{"compound": "rock-salt CaSe", "space_group": "Fm-3m", "method": "PBEsol", "volume [Å³/atom]": 25.4}
{"compound": "Li2TaSbO6", "space_group": "R-3", "method": "PBE", "volume [Å³/atom]": 10.8}
{"compound": "NiPdSi", "space_group": "Amm2", "method": "PBEsol", "volume [Å³/atom]": 12.5}
{"compound": "Au2Tl3Ga", "space_group": "Fmm2", "method": "PBE", "volume [Å³/atom]": 25.0}
{"compound": "Ba3Zr2SnO9", "space_group": "Cmmm", "method": "rigid-ion Morse (force field)", "volume [Å³/atom]": 14.5}
{"compound": "In2AlGaO6", "space_group": "R3", "method": "MACE-MPA-0 (machine-learned potential)", "volume [Å³/atom]": 11.2}
{"compound": "ordered Na0.25Li0.75TaO3", "space_group": "R32", "method": "PBEsol", "volume [Å³/atom]": 10.9}
{"compound": "SnSi2CGe2", "space_group": "Imm2", "method": "PBEsol", "volume [Å³/atom]": 19.1}
{"compound": "ordered In0.5Ga0.25Al0.25P", "space_group": "P3m1", "method": "PET-MAD-S 1.6+D3(BJ) (machine-learned potential)", "volume [Å³/atom]": 22.7}
{"compound": "Fe3Co2", "space_group": "I4/mmm", "method": "PET-OMat-S (machine-learned potential)", "volume [Å³/atom]": 11.5}
{"compound": "epsilon-TaN", "space_group": "P-62m", "experiment": "volume 11.34 Å³/atom (diffraction)", "method": "PBEsol", "volume [Å³/atom]": 11.2}
{"compound": "Cu2O", "space_group": "Pn-3m", "experiment": "volume 12.96 Å³/atom (diffraction)", "method": "PBE", "volume [Å³/atom]": 13.2}
{"compound": "LaScO3", "space_group": "P3m1", "experiment": "LaScO3 (Pnma): volume 13.31 Å³/atom (diffraction)", "method": "r2SCAN", "volume [Å³/atom]": 13.9}
{"compound": "AlSe", "space_group": "C2/m", "method": "MACE-MPA-0+D3(BJ) (machine-learned potential)", "volume [Å³/atom]": 25.7}
{"compound": "ordered Sn0.25Si0.25Ge0.5", "space_group": "Cm", "method": "r2SCAN", "volume [Å³/atom]": 24.7}
{"compound": "ordered SnSe0.5Te0.5", "space_group": "R-3m", "method": "PBEsol", "volume [Å³/atom]": 28.6}
{"compound": "Cu3Si", "space_group": "I4/mmm", "method": "PET-MAD-S 1.6 (machine-learned potential)", "volume [Å³/atom]": 11.6}
{"compound": "ordered In0.75Ga0.25Sb", "space_group": "P-43m", "method": "PET-OMat-S+D3(BJ) (machine-learned potential)", "volume [Å³/atom]": 33.4}
{"compound": "Hg3ZnSe2Te2", "space_group": "Cm", "method": "MACE-MPA-0 (machine-learned potential)", "volume [Å³/atom]": 32.0}
{"compound": "TiMoSi2", "space_group": "Pmn21", "method": "PET-MAD-S 1.6 (machine-learned potential)", "remark": "doubtful: it relaxed to a cell whose proportions differ from the given one's by over 8%", "volume [Å³/atom]": 14.3}
{"compound": "InGaAlAs3", "space_group": "Imm2", "method": "PBEsol", "volume [Å³/atom]": 24.5}
{"compound": "ordered LiMgAs0.25P0.75", "space_group": "P-43m", "method": "MACE-MPA-0 (machine-learned potential)", "volume [Å³/atom]": 18.4}
{"compound": "Hf2Zr4C3N3", "space_group": "C2/m", "method": "PBE", "volume [Å³/atom]": 12.5}
{"compound": "LaMg4", "space_group": "Fmmm", "method": "PBEsol", "volume [Å³/atom]": 26.9}